Simulation summary

Experiment gives TiMnO3 (R3c) an ordered moment of 3.9 μB (for Mn, at 2 K, by neutron diffraction). LDA predicts that TiMnO3 (R3c) (remark: not the ground state) has a largest spin moment on one atom of 4.274 μB. PBEsol predicts that Li3Ag3PAs (P3m1) (-0.5% uniaxial strain parallel to [0001]) has a density of states within about 0.2 eV of the Fermi level of 0.049 states/eV per atom, an energy relative to the unstrained cell of 0.146 meV/atom and a uniaxial stress, positive in tension of -0.567 GPa. PBE predicts that InGaAlAs3 (P3m1) (remark: doubtful: it includes the strain energy of another functional's geometry) has an energy of formation of -0.33 eV per atom. PBE gives GaNiO3 (R-3) (remark: not the ground state; doubtful: it includes the strain energy of another functional's geometry) an energy of formation of -1.15 eV per atom. GFN1-xTB (tight binding) predicts that WNbS2Se2 (P3m1) ((0001) plane strained biaxially by +0.8%) has a density of states within about 0.2 eV of the Fermi level of 0.784 states/eV per atom, an energy relative to the unstrained cell of 1.320 meV/atom and a mean in-plane stress, positive in tension of 1.311 GPa. PBEsol predicts that Mn3FeSi4 (R3) (shear strain of +3% between the [1-100] and [11-20] directions) has a net moment of 0.33 μB per atom. MACE-MPA-0 (machine-learned potential) gives GaAlNP (Pmm2) (+1% uniaxial strain parallel to [100]) an energy relative to the unstrained cell of 0.565 meV/atom and a uniaxial stress, positive in tension of 1.181 GPa. TPSS predicts that WMoS3O (Imma) has a density of states within about 0.4 eV of the Fermi level of 0.618 states/eV per atom.